First-principles data

We ran r2SCAN on scheelite-type AgReO4 and found that its calculated band gap is 2.22 eV.

When the point defect Sb_Te in ordered Hf0.5Zr0.5SeTe (P2/m, no. 10) (25% Sb-doped) is calculated with PBE+D3(BJ), the density of states within about 0.4 eV of the Fermi level is 0.332 states/eV per atom.

When ThAl4C4 (I4/m) is calculated with r2SCAN, the lattice constant a is 8.223 Å and the lattice constant c is 3.333 Å.

We ran PBE on the (11-20) surface plane of ordered AlAs0.5Sb0.5 (P3m1, no. 156) (film thickness 6.3 Å) and found that its ionization energy is 5.15 eV.

We ran PBE on the (001) surface plane of CoPtNi2Si4 (P2_1/m, no. 11) (film thickness 7.7 Å) and found that its calculated band gap is 0.00 eV.

We ran HSE06@PBE on Li3PS2Se2 (P-421m) and found that its calculated band gap is 2.97 eV.

We ran PW91 on the (010) surface plane of ordered Sn0.5Si0.5O2 (Cmmm, no. 65) (film thickness 16.1 Å) and found that its calculated smallest direct gap is 1.436 eV.

When ordered PbSe0.8Te0.2 (R-3m, no. 166) is calculated with r2SCAN (remark: doubtful: it includes the strain energy of another functional's geometry), the energy of formation is -0.65 eV/atom.

We ran r2SCAN on the (111) surface plane of Mo (Im-3m, no. 229) (film thickness 9.9 Å) and found that its work function is 4.04 eV. When it is measured, the work function is 4.37 eV (single crystal, (111) face, recommended from several methods).

When the (100) surface plane of TiNiSi2 (Pmn2_1, no. 31) (film thickness 5.7 Å) is calculated with PBE, the density of states within about 0.2 eV of the Fermi level is 0.725 states/eV per atom.

We ran PBE+D3(BJ) on NaLi5CdCl8 (Immm, no. 71) (remark: doubtful) and found that its hole mass (harmonic mean over directions) is 1.797 m_e.

When the (001) surface plane of rock salt SnSe (film thickness 17.8 Å) is calculated with HSE06, the electron affinity is 3.75 eV. In the lab, SnSe (orthorhombic (GeS-type, Pnma)) shows an electron affinity of 4.03 eV ((100) face, photoemission plus optical absorption).

When the point defect O_F (2-fold site) in ordered K0.5Na0.5MgF3 (P4/mmm, no. 123) (16.7% O-doped) is calculated with LDA, the net spin moment of the cell is 1 μB and the largest spin moment on one atom is 0.716 μB.

When a sheet of W2MoS4Se2 (Cm) (1 layer) is calculated with PBE, the ionization energy is 5.56 eV.

When H4NF (P6_3mc, no. 186) is calculated with LDA, the calculated smallest direct gap is 6.436 eV.

When the (010) surface of Sr3Ca2O5 (C2/m) (7.0 Å film) is calculated with LDA, the electron affinity is 1.57 eV.

When the point defect C_B (site 3 of 3) in V2B3 (Cmcm, no. 63) (16.7% C-doped) is calculated with PBEsol, the density of states within about 0.4 eV of the Fermi level is 0.467 states/eV per atom.

We ran PET-MAD-S 1.6 (machine-learned potential) on In2Al2Ga4As5N3 (Pm, no. 6) and found that its shear modulus (Hill average) is 46.04 GPa, its Young's modulus (Hill average) is 117.4 GPa, its highest zone-centre vibration of the computed cell is 688.6 cm⁻¹, its energy of mixing from In2Ga6As5N3 and In2Al6As5N3 in the Pm structure is 19.78 meV/atom, its Poisson's ratio (Hill average) is 0.275 and its Vickers hardness (empirical estimate) is 6.952 GPa.

When Ruddlesden-Popper Ba2SnO4 (I4/mmm) is calculated with PBEsol, the volume is 16.4 Å³/atom. When it is measured, the volume is 16.17 Å³/atom (diffraction).

We ran PBEsol on a sheet of BiSbTe3 (P21/m) (2 layers) and found that its ionization energy is 4.87 eV.

When a 2D form of Sb2SeTe2 is calculated with LDA (remark: doubtful), the ionization energy is 5.55 eV.

We ran PBE+D3 on a 2D form of CuSe (P4/nmm, no. 129) (3-layer) and found that its calculated band gap is 0.00 eV.

When ordered Mg0.25Cd0.75S0.25Se0.25Te0.5 (Pmm2, no. 25) is calculated with PBEsol, the hole mass (harmonic mean over directions) is 0.523 m_e, the shear modulus (Hill average) is 14.39 GPa, the Young's modulus (Hill average) is 39.12 GPa, the highest zone-centre vibration of the computed cell is 316.1 cm⁻¹ and the energy of mixing from Cd4SSeTe2 and Mg4SSeTe2 in the Pmm2 structure is -7.755 meV/atom.

We ran HSEsol on 1T-SnSSe and found that its calculated band gap is 1.39 eV. As measured, SnSSe (alloy, P-3m1) has a band gap of 1.59 eV (nanostructure, diffuse reflectance).

We ran r2SCAN on the (100) surface plane of CdSn2O3 (C2/m, no. 12) (film thickness 13.7 Å) and found that its surface energy is 0.64 J/m2.

We ran PBEsol+U on the neutral point defect Vac_Ti in HfTi2C3 (P-3m1, no. 164) (cell size N_atoms = 24) and found that its density of states within about 0.4 eV of the Fermi level is 0.280 states/eV per atom.

When the neutral point defect Pd_Zn in Li2Pd4ZnSn (R-3m, no. 166) (cell size N_atoms = 32) is calculated with SCAN, the density of states within about 0.4 eV of the Fermi level is 0.347 states/eV per atom.

When Pt2GeSi (Pmn21) is calculated with PET-OMAD-S (machine-learned potential), the shear modulus (Hill average) is 59.36 GPa, the Young's modulus (Hill average) is 160.0 GPa, the Poisson's ratio (Hill average) is 0.348, the longitudinal speed of sound in a polycrystal is 4.395 km/s, the transverse speed of sound in a polycrystal is 2.125 km/s and the elastic Debye temperature is 285.2 K.

We ran PBE on ordered SnSe1.75S0.25 (R3m, no. 160) and found that its energy of formation is -0.34 eV/atom.

When the point defect Sn_In (site 2 of 2) in bixbyite In2O3 (Ia-3, no. 206) (substitution level 1/16) is calculated with PBE, the lattice constant a is 10.32 Å, the mean distance from the doped site to its 6 nearest neighbours is 2.130 Å and the change in volume per atom is 0.582 %.

We ran RPBE on RbZnBr3 (P6_3/mmc, no. 194) and found that its volume is 33.4 Å³/atom.

When a sheet of Sb4SeSTe4 (Pm) (2 layers) is calculated with HSE06 (remark: doubtful), the ionization energy is 5.01 eV.